First-principles data

Formula, Space group, Case, Theory, Result, experiment
ClGa2Sb, P-6m2, -, rev-vdW-DF2, cell length a 3.657 Å; lattice parameter c 19.64 Å; ρ 4.332 g/cm3; mean distance to the closest neighbouring atom 2.618 Å; smallest first-neighbour distance of chlorine 2.643 Å; longest Cl bond length in the first coordination shell 2.643 Å, -
Al2AsP, P3m1, -, LDA, cell length a 3.911 Å; lattice parameter c 19.15 Å; ρ 3.139 g/cm3; mean distance to the closest neighbouring atom 2.378 Å; smallest first-neighbour distance of arsenic 2.412 Å; longest As bond length in the first coordination shell 2.434 Å, -
C14GeSi, Imm2, -1.5% biaxial strain parallel to (001), PBE, cell length a 5.293 Å; unit-cell parameter b 5.373 Å; lattice parameter c 7.805 Å; ρ 4.023 g/cm3; mean distance to the closest neighbouring atom 1.590 Å; smallest first-neighbour distance of carbon 1.509 Å, -
GeSi7W4, Pm, -1.6% biaxial strain parallel to (001), PBE, cell length a 4.501 Å; unit-cell parameter b 4.517 Å; lattice parameter c 7.992 Å; ρ 10.27 g/cm3; mean distance to the closest neighbouring atom 2.592 Å; smallest first-neighbour distance of germanium 2.624 Å, -
GdSi2W4, Pnnm, -, PBE+U, cell length a 7.069 Å; unit-cell parameter b 16.41 Å; lattice parameter c 4.383 Å, -
AuInSeTe, P3m1, at 8 GPa, PBE, cell length a 4.304 Å; lattice parameter c 6.864 Å; ρ 7.816 g/cm3; mean distance to the closest neighbouring atom 2.582 Å; smallest first-neighbour distance of tellurium 2.811 Å; longest Te bond length in the first coordination shell 2.846 Å, -
Mn5CdSe, P4/mmm, -, PBEsol, cell length a 3.820 Å; lattice parameter c 6.820 Å; ρ 7.776 g/cm3; mean distance to the closest neighbouring atom 2.508 Å; smallest first-neighbour distance of cadmium 2.698 Å; longest Cd bond length in the first coordination shell 2.701 Å, -
Al3GaN4, P3m1, -, PBEsol, cell length a 3.130 Å; lattice parameter c 10.08 Å; ρ 4.013 g/cm3; mean distance to the closest neighbouring atom 1.902 Å; smallest first-neighbour distance of aluminum 1.897 Å; longest Al bond length in the first coordination shell 1.901 Å, -
Ge2SeSn2Te3, Cm, [001] axis strained uniaxially by -0.8%, PBE, cell length a 7.738 Å; unit-cell parameter b 4.321 Å; lattice parameter c 14.40 Å; ρ 5.950 g/cm3; mean distance to the closest neighbouring atom 2.849 Å; smallest first-neighbour distance of tellurium 2.872 Å, -
cubic double perovskite Ba2BiO6Sb, -, -, r2SCAN, cell length a 8.581 Å; ρ 7.373 g/cm3; mean distance to the closest neighbouring atom 2.232 Å; smallest first-neighbour distance of oxygen 1.993 Å; longest O bond length in the first coordination shell 1.993 Å, a = 8.579 Å (diffraction)
scandium tantalate, P-4m2, -, r2SCAN, cell length a 3.497 Å; lattice parameter c 5.189 Å; ρ 7.587 g/cm3; mean distance to the closest neighbouring atom 2.017 Å; min. NN distance for Ta 1.978 Å, -
iron monoboride, Pnma, +1% biaxial strain parallel to (010), PBEsol, cell length a 5.373 Å; unit-cell parameter b 2.907 Å; lattice parameter c 3.998 Å; ρ 7.091 g/cm3; mean distance to the closest neighbouring atom 1.951 Å; smallest first-neighbour distance of iron 2.118 Å, "FeB (Pnma): a = 5.501, b = 2.948, c = 4.06 Å (powder X-ray diffraction, on the paper's own axes); unstrained FeB (Pnma): density 6.75 g/cm³"
Mo3ReSe8, Pmm2, -, PBE+D3(BJ), cell length a 3.251 Å; unit-cell parameter b 12.73 Å; lattice parameter c 5.669 Å; ρ 7.826 g/cm3; mean distance to the closest neighbouring atom 2.517 Å, -
DyFe9Ge4, I4/mcm, -, PBE, cell length a 8.037 Å; lattice parameter c 11.79 Å, -
C4GeSi3, P3m1, at 10 GPa, PBE, cell length a 3.083 Å; lattice parameter c 10.36 Å; ρ 3.992 g/cm3; mean distance to the closest neighbouring atom 1.811 Å; smallest first-neighbour distance of silicon 1.854 Å; longest Si bond length in the first coordination shell 1.895 Å, -
As2Fe4Tb, P42/mnm, -, PBE, cell length a 7.265 Å; lattice parameter c 3.841 Å, -
FHK2, P4/mmm, +1% biaxial strain parallel to (110), PBEsol, cell length a 3.845 Å; lattice parameter c 5.462 Å; ρ 2.020 g/cm3; mean distance to the closest neighbouring atom 2.700 Å; smallest first-neighbour distance of hydrogen 2.700 Å; longest H bond length in the first coordination shell 2.738 Å, -
CdO4Zn3, Cm, [100] axis strained uniaxially by +1%, PBE, cell length a 12.50 Å; unit-cell parameter b 3.353 Å; lattice parameter c 5.862 Å; ρ 5.720 g/cm3; mean distance to the closest neighbouring atom 2.028 Å; smallest first-neighbour distance of zinc 1.980 Å, -
AlGa2In3N6, Cm, -, PBEsol, cell length a 12.33 Å; unit-cell parameter b 3.332 Å; lattice parameter c 7.966 Å; ρ 6.258 g/cm3; mean distance to the closest neighbouring atom 1.979 Å; interaxial angle β in the conventional cell 105.2 °, -
GaInO3, R-3, -, PBEsol, cell length a 5.242 Å; lattice parameter c 14.12 Å; ρ 6.897 g/cm3; mean distance to the closest neighbouring atom 1.988 Å; smallest first-neighbour distance of gallium 1.958 Å; longest Ga bond length in the first coordination shell 2.071 Å, -
AuCu5Sn4Bi2, Cm, -0.75% biaxial strain in the (001) plane, r2SCAN, cell length a 22.19 Å; unit-cell parameter b 4.215 Å; lattice parameter c 5.170 Å; ρ 9.666 g/cm3; mean distance to the closest neighbouring atom 2.644 Å; smallest first-neighbour distance of gold 2.578 Å, -
cubic barium zirconate, Pm-3m, "under 8 GPa pressure, Pm-3m starting geometry", PBEsol, cell length a 4.129 Å; ρ 6.524 g/cm3; mean distance to the closest neighbouring atom 2.235 Å; min. NN distance for Zr 2.064 Å, "BaZrO3 (cubic perovskite, Pm-3m) at ambient pressure: a = 4.19 Å (295 K, powder XRD); BaZrO3 (cubic, Pm-3m) at ambient pressure: density 6.26 g/cm³ (theoretical (X-ray) density)"
CuIrMn2, Pmmm, [100] axis strained uniaxially by -1.2%, PBE, cell length a 2.692 Å; unit-cell parameter b 3.692 Å; lattice parameter c 5.243 Å; ρ 11.65 g/cm3; mean distance to the closest neighbouring atom 2.598 Å; smallest first-neighbour distance of manganese 2.575 Å, -
AgAuLi2O4Pd2, Pmm2, +2% biaxial strain parallel to (100), PBE, cell length a 2.972 Å; unit-cell parameter b 4.531 Å; lattice parameter c 19.64 Å; ρ 7.479 g/cm3; mean distance to the closest neighbouring atom 2.072 Å; smallest first-neighbour distance of silver 2.287 Å, -
yavapaiite-type BaMoO8P2, -, -1% biaxial strain parallel to (001), PBEsol, cell length a 8.311 Å; unit-cell parameter b 5.214 Å; lattice parameter c 7.837 Å; ρ 4.151 g/cm3; mean distance to the closest neighbouring atom 1.678 Å; smallest first-neighbour distance of phosphorus 1.520 Å, "BaMoO8P2 (C2/m): a = 8.211, b = 5.276, c = 7.816 Å (diffraction structure refinement, on the paper's own axes)"
K4SbTaO6, P3, -1.5% uniaxial strain along [0001], PBE, cell length a 6.129 Å; lattice parameter c 6.490 Å; ρ 4.366 g/cm3; mean distance to the closest neighbouring atom 2.199 Å; smallest first-neighbour distance of potassium 2.534 Å; longest K bond length in the first coordination shell 3.571 Å, -
Pb3ZrNb2O9, P4/mmm, -, r2SCAN, cell length a 4.090 Å; lattice parameter c 12.30 Å; ρ 8.415 g/cm3; mean distance to the closest neighbouring atom 2.203 Å; smallest first-neighbour distance of zirconium 2.045 Å; longest Zr bond length in the first coordination shell 2.109 Å, -
SnPbSSe, -, sheet, LDA, cell length a 4.136 Å; unit-cell parameter b 4.257 Å; mean distance to the closest neighbouring atom 2.663 Å; height difference Δz between the highest and lowest atoms 2.804 Å; smallest first-neighbour distance of sulfur 2.639 Å; longest S bond length in the first coordination shell 2.731 Å, -
BCoMn2Nb3, Fd-3m, -, PBE, cell length a 11.61 Å, -
Sr2TiNbO6, P4/mmm, -, PBEsol, cell length a 5.593 Å; lattice parameter c 3.971 Å; ρ 5.508 g/cm3; mean distance to the closest neighbouring atom 2.139 Å, -
AlIn2N4Y, I4/mmm, at 4 GPa, PBE, cell length a 4.688 Å; lattice parameter c 8.905 Å; ρ 6.814 g/cm3; mean distance to the closest neighbouring atom 2.151 Å; smallest first-neighbour distance of yttrium 2.344 Å; longest Y bond length in the first coordination shell 2.465 Å, -
MoS6W2, -, isolated sheet, PBEsol, cell length a 3.145 Å; unit-cell parameter b 16.34 Å; mean distance to the closest neighbouring atom 2.394 Å; height difference Δz between the highest and lowest atoms 3.131 Å, -